r2SCAN predicts that BiCY3 (P4/mbm, no. 127) has an energy of formation of -0.74 eV per atom. HSE06 gives HfSiTa (Ima2, no. 46) a volume of 17.2 Å³ per atom. PBEsol gives Au4Bi4O4S3Se (Imm2, no. 44) an energy of mixing from AuBiOS and AuBiOSe in the Cmme structure of 2.040 meV/atom. r2SCAN gives a titanium substitutional on vanadium in Mg2Ni9V (P4/mmm, no. 123) (1-in-4 replacement) a substitution energy of -0.76 eV. r2SCAN gives a cobalt substitutional on silicon in magnesium orthosilicate (P-3m1, no. 164) (1-in-6 replacement) a substitution energy of 6.87 eV. SevenNet-l3i5 (machine-learned potential) gives CuIrNi3Ta (R3m, no. 160) a shear modulus (Hill average) of 62.68 GPa, a Young's modulus (Hill average) of 170.4 GPa, a highest zone-centre vibration of the computed cell of 416.2 cm⁻¹, an energy of mixing from TaIrCu4 and TaIrNi4 in the F-43m structure of -6.980 meV/atom, a Poisson's ratio (Hill average) of 0.360 and a longitudinal speed of sound in a polycrystal of 4.564 km/s. HSE06 predicts that a hydrogen substitutional on oxygen (5-fold site) in paraelectric barium aluminate (1-in-24 replacement) has a theoretical widest gap near the Fermi level of 4.379 eV, a theoretical gap between filled and empty levels of 0.762 eV, a net spin moment of the cell of 1 μB and a largest spin moment on one atom of 0.028 μB. In the lab, BaAl2O4 (P63) shows an optical gap of 6.5 eV (roughly, at 10 K, by ultraviolet excitation spectroscopy, on a powder). HSE06 gives the (10-10) surface of Y2Pt3Cu (P63/mmc) (14.1 Å film) (remark: doubtful: it includes the strain energy of another functional's geometry) a surface energy of 1.67 J/m².